First-principles data

Q: What does PBEsol give for Zn<sub>5</sub>S<sub>2</sub>Se<sub>2</sub>Te (I-4m2, No. 119) (+3% uniaxial strain along [001])?
A: The lowest optical phonon at the zone centre (negative if imaginary) is 37.73 cm⁻¹.

Task: estimate the SevenNet-0 (machine-learned potential) result for YIn<sub>2</sub>GaO<sub>6</sub> (R3, No. 146).
Answer: lowest optical phonon at the zone centre (negative if imaginary) 127.4 cm⁻¹

Task: estimate the PBE result for fluorite-type Al<sub>2</sub>Cu (Fm-3m, No. 225) (at 10 GPa).
Answer: lowest optical phonon at the zone centre (negative if imaginary) 294.9 cm⁻¹

Task: estimate the PBEsol result for MgHg<sub>2</sub>S<sub>2</sub>Se (P3m1, No. 156).
Answer: lowest optical phonon at the zone centre (negative if imaginary) 23.50 cm⁻¹

Task: estimate the PET-OMAD-S (machine-learned potential) result for Cs<sub>2</sub>Ge<sub>2</sub>Cl<sub>3</sub>Br<sub>3</sub> (P-4m2, No. 115).
Answer: lowest optical phonon at the zone centre (negative if imaginary) -135.6 cm⁻¹

Q: What does PBEsol+D3 give for a sheet of GaSe?
A: The lowest optical phonon at the zone centre (negative if imaginary) is 54.70 cm⁻¹.

Q: What does LDA give for ordered In<sub>0.75</sub>Ga<sub>0.25</sub>S (I-42m, No. 121)?
A: The lowest optical phonon at the zone centre (negative if imaginary) is -50.12 cm⁻¹.

Task: estimate the r2SCAN result for Cu<sub>2</sub>GaAlO<sub>4</sub> (P-3m1, No. 164).
Answer: lowest optical phonon at the zone centre (negative if imaginary) 63.20 cm⁻¹

Task: estimate the PBE result for TlSnF<sub>3</sub> (Pm-3m, No. 221).
Answer: lowest optical phonon at the zone centre (negative if imaginary) -169.5 cm⁻¹

Q: What does PBE give for A15 Nb<sub>3</sub>Sb (-3.6% biaxial strain in the (001) plane)?
A: The lowest optical phonon at the zone centre (negative if imaginary) is 97.74 cm⁻¹.

Q: What does LDA give for Ta<sub>2</sub>O<sub>5</sub> (Cmmm, No. 65) (started as P2/m)?
A: The lowest optical phonon at the zone centre (negative if imaginary) is 23.74 cm⁻¹, the mean electronic relative permittivity is 5.511 and the long-wavelength refractive index (mean over directions) is 2.348.
In experiments on Ta2O5 (phase not stated), the electronic permittivity is 4.84 (from refractive index squared) and the refractive index is 2.28 (at 400 nm).

Task: estimate the SevenNet-l3i5+D3(BJ) (machine-learned potential) result for HfSnS<sub>2</sub>Se<sub>2</sub> (P3m1, No. 156) (-2.25% uniaxial strain along [11-20]).
Answer: lowest optical phonon at the zone centre (negative if imaginary) 19.30 cm⁻¹

Q: What does LDA give for Ge2Si (P3m1)?
A: The lowest optical phonon at the zone centre (negative if imaginary) is 61.27 cm⁻¹.

Q: What does MACE-MPA-0 (machine-learned potential) give for PbSiGe<sub>2</sub> (P-4m2, No. 115)?
A: The lowest optical phonon at the zone centre (negative if imaginary) is 56.24 cm⁻¹.

Task: estimate the PBE result for VAlB<sub>4</sub> (Pmmm, No. 47).
Answer: lowest optical phonon at the zone centre (negative if imaginary) 225.2 cm⁻¹

Q: What does MACE-MPA-0 (machine-learned potential) give for Hf<sub>3</sub>Ti<sub>3</sub>PtAl<sub>2</sub> (Amm2, No. 38)?
A: The lowest optical phonon at the zone centre (negative if imaginary) is 69.82 cm⁻¹.

Task: estimate the r2SCAN result for cubic K<sub>3</sub>Bi (-1% uniaxial strain along [110]).
Answer: lowest optical phonon at the zone centre (negative if imaginary) 55.61 cm⁻¹

Q: What does PET-MAD-S 1.6 (machine-learned potential) give for Sn<sub>2</sub>CSi (P-4m2, No. 115)?
A: The lowest optical phonon at the zone centre (negative if imaginary) is 96.25 cm⁻¹.

Task: estimate the PBE+D3(BJ) result for InSe (R3m) (+1.5% biaxial strain in the (0001) plane).
Answer: lowest optical phonon at the zone centre (negative if imaginary) 38.97 cm⁻¹

Q: What does MACE-MPA-0 (machine-learned potential) give for a sheet of WSe2?
A: The lowest optical phonon at the zone centre (negative if imaginary) is 155.1 cm⁻¹.

Task: estimate the MACE-MPA-0 (machine-learned potential) result for Na<sub>2</sub>TeO (P31m, No. 157).
Answer: lowest optical phonon at the zone centre (negative if imaginary) 34.12 cm⁻¹

Q: What does Stillinger-Weber (force field) give for Cd<sub>2</sub>ZnSeTe<sub>2</sub> (P3m1, No. 156)?
A: The lowest optical phonon at the zone centre (negative if imaginary) is 47.43 cm⁻¹.

Q: What does MACE-MPA-0 (machine-learned potential) give for YNbO4 (Pmc21)?
A: The lowest optical phonon at the zone centre (negative if imaginary) is 84.01 cm⁻¹.

Q: What does PBE give for scheelite-type RbO<sub>4</sub>I?
A: The lowest optical phonon at the zone centre (negative if imaginary) is 48.68 cm⁻¹, the mean electronic relative permittivity is 2.569, the long-wavelength refractive index (mean over directions) is 1.603 and the birefringence (extraordinary less ordinary index) is 0.024.
Experiment gives it a refractive index of 1.603 (powder, at 589 nm, in the basal plane, grain immersion in white light).

Q: What does PET-OMat-S (machine-learned potential) give for MgAg2La (Fm-3m)?
A: The lowest optical phonon at the zone centre (negative if imaginary) is 57.96 cm⁻¹.

Q: What does PET-OMAD-S (machine-learned potential) give for Sn3Se2Te (Immm)?
A: The lowest optical phonon at the zone centre (negative if imaginary) is -37.23 cm⁻¹.

Q: What does PBEsol give for LiBGeO<sub>4</sub> (I-4, No. 82)?
A: The lowest optical phonon at the zone centre (negative if imaginary) is 230.4 cm⁻¹.

Task: estimate the PBEsol result for In<sub>2</sub>GaSb<sub>2</sub>As (Imm2, No. 44).
Answer: lowest optical phonon at the zone centre (negative if imaginary) 36.05 cm⁻¹

Q: What does MACE-MPA-0+D3(BJ) (machine-learned potential) give for YAlO3 (R3m)?
A: The lowest optical phonon at the zone centre (negative if imaginary) is -70.59 cm⁻¹.

Q: What does MACE-MPA-0 (machine-learned potential) give for RuCu (C2/m, No. 12)?
A: The lowest optical phonon at the zone centre (negative if imaginary) is 105.1 cm⁻¹.

Q: What does PBE give for KLaTi<sub>2</sub>O<sub>6</sub> (Pmm2, No. 25)?
A: The lowest optical phonon at the zone centre (negative if imaginary) is 70.71 cm⁻¹, the mean electronic relative permittivity is 6.055 and the long-wavelength refractive index (mean over directions) is 2.461.

Task: estimate the PBEsol result for CoNiSi2 (P4/mmm) (-1.2% biaxial strain in the (100) plane).
Answer: lowest optical phonon at the zone centre (negative if imaginary) 122.2 cm⁻¹